First-principles data

Formula, Symmetry, Case, Functional, Result, lab value
2H-SnS₂, -, -, PBE+D3(BJ), G_VRH 23.17 GPa; modulus of elasticity (Hill average) 57.11 GPa; C11 125.7 GPa; C12 32.53 GPa; C13 13.26 GPa, -
Al₄PAs₂Sb, #8, in the Ga₄PAs₂Sb lattice, HSE06, calculated E_g 1.57 eV, -
rhombohedral Sb, R-3m, -, PBEsol, volume per atom 29.6 Å³/atom, "volume 29.96 Å³/atom (4 K, diffraction)"
rocksalt AgCl, -, -, PBEsol, low-frequency dielectric constant 12.2, static permittivity 11.2 (298 K)